Simulation summary

NaCrF6 (space group No. 225) by PBEsol+DMFT => calculated energy band gap 0.00 eV
GaBN2 (space group No. 156) by DSH => calculated energy band gap 5.23 eV
GaS (space group R-3m), at 4 GPa by HSE06+D3 => mean atomic volume 19.7 A^3/atom; vs observed: GaS (P63/mmc) at ambient pressure: volume 21.57 Å³/atom (diffraction)
C4H6N4O3Se2 (space group No. 2), (100) biaxial strain, ε = -2.4% by r2SCAN+D3(BJ) (remark: doubtful) => effective mass of electrons 4.12 mₑ
InAl3As2P2 (space group P3m1), -1.5% uniaxial strain along [11-20] by LDA => directionally averaged hole effective mass (harmonic mean) 0.305 mₑ, strain-induced change in total energy 1.760 meV/atom, σ_uniaxial (tensile > 0) -1.659 GPa
YInHf2O7 (space group Imma) by HSE06 => calculated energy band gap 2.74 eV
CoNiAl (space group No. 107) by revTPSS => formation enthalpy -0.28 eV atom⁻¹
Au6InSn (space group Cmmm), +0.75% shear strain between [100] and [010] by AM05 => N(E) within ~0.2 eV of E_F 0.371 states/eV per atom
SiMnSe4 (space group No. 12) by HSE06 (remark: doubtful: it includes the strain energy of another functional's geometry) => formation enthalpy -0.45 eV atom⁻¹
ScTaO4 (space group No. 65), uniaxially strained by +2% along [010], zero transverse strain by PBEsol => min. optical phonon freq. at Γ (imag. as negative) -42.75 cm^-1, relative permittivity ε_r (electronic contribution, averaged over directions) 5.313, mean long-wavelength refractive index 2.305
SnCdSe2 (space group No. 123), in the SnGeSe2 lattice by PBEsol => N(E) within ~0.2 eV of E_F 0.202 states/eV per atom, average v_F 7.345 10⁵ m/s
AlNbO4 (space group P21212) by PBEsol => mean atomic volume 10.1 A^3/atom
Mg2GeO4 (space group No. 12), in the Mg2SnO4 lattice by mTASK (remark: doubtful: a control may not isolate what it is meant to, or may not be quite as described) => directionally averaged hole effective mass (harmonic mean) 2.402 mₑ, median of the energy distribution of optical transitions 13.12 eV
LiCoC4O4 (space group No. 215), at 2 gigapascals by HSE06 => calculated minimum direct band gap 5.482 eV
CoGe2 (space group P42/mnm), +1% biaxial strain in the (001) plane by PET-OMat-S (machine-learned potential) => mean atomic volume 17.2 A^3/atom
Ti3MnPd4 (space group No. 123), (001) biaxial strain, ε = -0.8% by SG4 => N(E) within ~0.2 eV of E_F 0.625 states/eV per atom, strain-induced change in total energy 0.899 meV/atom, average in-plane stress (σ_xx + σ_yy)/2 (tensile > 0) -1.273 GPa
NbIr2Co (space group No. 38) by PBEsol => Debye temperature (elastic) 449.1 K
Sr2Rh2GeSi (space group No. 99) by PET-OMat-S (machine-learned potential) => Voigt–Reuss–Hill shear modulus 37.12 GPa, Young's modulus E in the Hill approximation 90.64 GPa, elastic stiffness constant C11 120.2 GPa, elastic stiffness constant C12 37.20 GPa, elastic stiffness constant C13 31.97 GPa, elastic stiffness constant C33 66.11 GPa
Li2MnSiSe4 (space group No. 121) by r2SCAN => calculated energy band gap 1.93 eV
hcp Ru (space group P63/mmc), -0.8% biaxial strain in the (0001) plane by HSE06 => calculated energy band gap 0.00 eV; vs observed: unstrained Ru (hexagonal, P63/mmc): band gap 0 eV (a metal, no gap)
Cd5S2Se2Te (space group No. 1), Cm ordering, 47% unlike pairs by r2SCAN => mean atomic volume 23.1 A^3/atom
Mg2OS (space group No. 59) by PBEsol => a 3.515 Å, unit-cell edge length b 4.004 Å, length of lattice vector c 7.840 Å, crystallographic density D_x 2.910 g/cm3, mean nearest-neighbour distance 2.146 Å
CaGeF6 (space group No. 163) by SCAN (remark: doubtful: it includes the strain energy of another functional's geometry) => formation enthalpy -3.29 eV atom⁻¹
Cd3MgSSe3 (space group No. 156) by PET-MAD-S 1.6 (machine-learned potential) (remark: without LO-TO splitting) => highest-frequency Γ mode without LO–TO splitting 309 cm^-1
Ir3Au (space group No. 123) by PET-OMat-S (machine-learned potential) => Debye temperature (elastic) 299.7 K
Al2PSb (space group P1) by SevenNet-0 (machine-learned potential) => formation enthalpy -0.36 eV atom⁻¹
Mn2Fe5Al (space group No. 139) by PBEsol => N(E) within ~0.2 eV of E_F 1.234 states/eV per atom, Voigt–Reuss–Hill shear modulus 84.67 GPa, Young's modulus E in the Hill approximation 224.1 GPa, elastic stiffness constant C11 365.5 GPa, elastic stiffness constant C12 72.50 GPa, elastic stiffness constant C13 197.9 GPa
Ti4Ir2Co4NiPtAl4 (space group No. 121), under uniaxial strain of +2% in the [001] direction by PBEsol => calculated energy band gap 0.00 eV
Ta2Nb3 (space group I4/mmm) by PET-OMat-S (machine-learned potential) => Voigt–Reuss–Hill shear modulus 13.08 GPa, Young's modulus E in the Hill approximation 38.27 GPa, elastic stiffness constant C11 224.1 GPa, elastic stiffness constant C12 150.1 GPa, elastic stiffness constant C13 150.3 GPa, elastic stiffness constant C33 224.8 GPa
GaBPAs (space group No. 160) by r2SCAN => formation enthalpy -0.06 eV atom⁻¹
Sc5Pt4Ga (space group No. 123) by MS-B86bl (remark: doubtful) => N(E) within ~0.2 eV of E_F 0.511 states/eV per atom
Ca2PtNi3P4 (space group No. 115) by PBEsol => crystallographic density D_x 6.523 g/cm3, mean nearest-neighbour distance 2.421 Å, a 3.964 Å, length of lattice vector c 9.316 Å, average of the 4 shortest interatomic distances from the Pt site 2.396 Å